First-principles data

When manganese replacing cobalt in rhombohedral CoNi3Al4 (R-3m) (1 in every 4 substituted) is calculated with DFT (PBEsol), the density of states within about 0.4 eV of the Fermi energy is 0.546 states/eV per atom.

When monoclinic MgTiO3 (C2/m) is calculated with PBE+U, the calculated minimum direct band gap is 4.118 eV. When MgTiO3 (R-3) is measured, the band gap is 3.7 eV (298 K).

When NaCl-type MgSe is calculated with DFT (r2SCAN), the ΔHf is -1.46 eV atom⁻¹. In experiments on it, the formation enthalpy is -272 kJ/mol (NaCl type (B1), 298 K).

When Al substituting for Ge (site 1 of 2) in GeSi2N4 (Pm) (1 in 4) is calculated with DFT (PBE) (remark: doubtful: the moment doesn't fit the electron count, so bands are partly filled on this k-mesh), the total magnetization of the cell is 0.701 μ_B and the largest on-site spin moment is 0.170 μ_B.

We ran PET-OMat-S (machine-learned potential) on copper replacing zinc in trigonal Mg2ZnO3 (P-3m1) (1 in every 4 substituted) and found that its energy of substitution is 2.18 eV.

We ran DFT (r2SCAN) on a neutral sulfur vacancy in trigonal SnPtSSe3 (P3m1) (24-atom supercell, referenced to the pure elements) (remark: doubtful: it includes the strain energy of another functional's geometry) and found that its formation energy is 1.61 eV.

When nitrogen replacing oxygen (site 3 of 3) in orthorhombic CrO3 (Ama2) (1 in every 24 substituted) is calculated with rVV10, the energy of substitution is 4.39 eV.

When tetragonal CePrH6 (P4/mmm) is calculated with DFT (PBE), the largest on-site spin moment is 2.029 μ_B.

When orthorhombic ordered Ge0.5Si0.5O2 (C2221) is calculated with PET-OMat-S (machine-learned potential), the mean atomic volume is 15.3 A^3/atom.

We ran hybrid DFT (HSE06) on cadmium replacing iron in monoclinic KFeTe2 (C2/c) ((010)-oriented, in-plane biaxial strain of +3%, 1 of 8 sites doped) and found that its largest on-site spin moment is 3.561 μ_B.

We ran DFT (PBE) on orthorhombic PtSi(100) (8.4 Å thick film) (remark: doubtful: it includes the strain energy of another functional's geometry) and found that its surface energy γ is 1.49 J m⁻².

We ran DFT (PBE) on α-GeTe(11-20) (R3m) (6.3 Å thick film) and found that its surface energy γ is 0.32 J m⁻².

When As substituting for Se (site 1 of 2) in Zn3SSe2 (P3m1) (1 in 8) is calculated with r²SCAN0, the calculated width of the largest electronic gap close to EF is 2.211 eV and the calculated HOMO-LUMO gap is 0.000 eV.

We ran PET-OMat-S (machine-learned potential) on YScAl2N4 (Cmmm) and found that its ω_max(Γ) of the simulation cell is 723.4 cm⁻¹.

We ran DFT (r2SCAN) on orthorhombic ordered Hf0.5Zr0.5Si (Pmn21) and found that its density of states within about 0.2 eV of the Fermi energy is 0.211 states/eV per atom.

We ran LAK on hexagonal K3Mo2O7I (P63/mmc) (remark: doubtful: it includes the strain energy of another functional's geometry) and found that its ΔHf is -2.28 eV atom⁻¹.

When orthorhombic LiAg3Pd2H4(010) (Amm2) (9.2 Å thick film) is calculated with DFT (PBE), the surface energy γ is 0.51 J m⁻².

We ran HSE03 on cubic TiPdSi(110) (F-43m) (8.2 Å thick film) (remark: doubtful: the step to a band edge, which was taken from another method's bands, may not hold here) and found that its calculated energy band gap is 0.31 eV.

We ran HSE06@PBE on the (100) surface of Zn3S2Se (Imm2) (9.6 Å film) and found that its EA is 3.30 eV.

When a (001) film of Ba2SnO4 (about 13 Å thick, with Pb for the outermost Ba) is calculated with DFT (r2SCAN), the calculated minimum direct band gap is 3.291 eV.

When trigonal MgAl2H8 (P-3m1) is calculated with PBE+D3(BJ) (remark: doubtful), the unit-cell parameter c is 5.670 Å. As measured, it has a = 5.195, c = 5.854 Å (trigonal).

We ran r²SCAN+D3(BJ) on aluminum replacing titanium in monoclinic ZrTiSe3Te (Pm) (1 in every 4 substituted) and found that its unit cell dimension a is 6.337 Å, its lattice parameter b is 3.684 Å, its unit-cell parameter c is 6.476 Å, its average distance from the dopant site to its 6 nearest neighbors is 2.616 Å and its lattice volume change on a per-atom basis is 0.419 %.

We ran PBE0 on tetragonal Sr3CaHf2Sn2O12 (P-4) (remark: doubtful: it includes the strain energy of another functional's geometry) and found that its energy relative to the composition-weighted average of Sr2HfSnO6 and Ca2HfSnO6 in their I4/m forms is 3.887 meV/atom.

When BaCd2P2 (P-3m1) is calculated with DFT-LDA, the calculated width of the largest electronic gap close to EF is 0.548 eV and the calculated HOMO-LUMO gap is 0.548 eV. Measurements on it find a band gap of 1.46 eV (powder, photoluminescence).